Simulation summary

- trigonal Si6CGe5 [#156], (0001) biaxial strain, ε = +3%: PET-MAD-S 1.6 (machine-learned potential) average volume per atom 20.4 Å³/atom
- monoclinic CoNi3Si8 [#12]: MS2 average volume per atom 12.8 Å³/atom
- Ca3NCl3 [Pm-3m]: PET-MAD-S 1.6+D3(BJ) (machine-learned potential) average volume per atom 21.8 Å³/atom
- ZrSiTe [P4/nmm]: PBE+D3(BJ) average volume per atom 20.5 Å³/atom; vs expt.: volume 21.66 Å³/atom (295 K, diffraction)
- C15 Laves phase BaPd2 [#227]: PET-MAD-S 1.6 (machine-learned potential) average volume per atom 21.4 Å³/atom
- monoclinic AuAg2Cu2In7 [#3], external pressure of 2 GPa: r2SCAN average volume per atom 20.0 Å³/atom
- wurtzite MgS [#186]: PBEsol average volume per atom 22.5 Å³/atom; vs expt.: MgS (Fm-3m): volume 17.61 Å³/atom (diffraction)
- ZrTiO4 [I41/amd], +1% biaxial strain in the (100) plane: rigid-ion Morse (force field) average volume per atom 12.5 Å³/atom
- wurtzite AlN [#186]: r2SCAN+rVV10 average volume per atom 10.4 Å³/atom; vs expt.: volume 10.43 Å³/atom (diffraction)
- tetragonal LiLaSb2O7 [#119], (001) biaxial strain, ε = -4.5%: LDA average volume per atom 12.9 Å³/atom
- trigonal Pb3ZrTi2O9 [#164]: SevenNet-l3i5 (machine-learned potential) average volume per atom 13.5 Å³/atom
- monoclinic Mo4SSe7 [#6], (001) biaxial strain, ε = +1.5%: PBE+D3(BJ) average volume per atom 19.9 Å³/atom
- orthorhombic Zr2HfO6 [#71]: PBEsol average volume per atom 10.7 Å³/atom
- shandite-type Ni3Sn2S2 [R-3m], at 15 GPa: MACE-MPA-0 (machine-learned potential) average volume per atom 14.4 Å³/atom; vs expt.: Ni3Sn2S2 (R-3m) at ambient pressure: volume 16.25 Å³/atom (diffraction)
- orthorhombic KNiZrF7 [#63]: PBE+U average volume per atom 14.7 Å³/atom
- Ni2LiAg3H4 [Amm2]: PBEsol average volume per atom 9.7 Å³/atom
- monoclinic Fe3Ni2 [#12], -0.75% [001] uniaxial strain: PBEsol average volume per atom 10.9 Å³/atom
- trigonal Mo4SSe4Te3 [#156]: r2SCAN+rVV10 average volume per atom 22.1 Å³/atom
- rhombohedral TaNbCSi [#160]: PET-OMAD-S (machine-learned potential) average volume per atom 13.8 Å³/atom
- orthorhombic InPtZn [#74], -1.2% [001] uniaxial strain: PET-OMat-S (machine-learned potential) average volume per atom 17.8 Å³/atom
- monoclinic Al4S3Se3 [#10], -1.5% [100] uniaxial strain: MACE-MPA-0+D3(BJ) (machine-learned potential) average volume per atom 19.6 Å³/atom
- In3PSb2 [I4/mmm], -0.8% uniaxial strain along [001]: PBE average volume per atom 26.5 Å³/atom
- tetragonal SrCaW2S6 [#123]: PET-OMAD-S (machine-learned potential) average volume per atom 20.7 Å³/atom
- Hf3ZrO8 [Amm2], -2.4% uniaxial strain along [010]: PBEsol average volume per atom 10.8 Å³/atom